Calculated properties

rev-vdW-DF2 run on orthorhombic magnesium silicon nitride(010) surface (space group Pna21), 6.5 Å thick film finished: theoretical E_gap = 2.61 eV [expt.: bulk MgSiN2 (wurtzite-type superstructure, orthorhombic, Pna21): band gap 5.6 eV (powder, X-ray absorption and emission spectroscopy)]
r2SCAN+rVV10 run on Mo1 Ta1 W14 (space group I-42m) finished: theoretical E_gap = 0.00 eV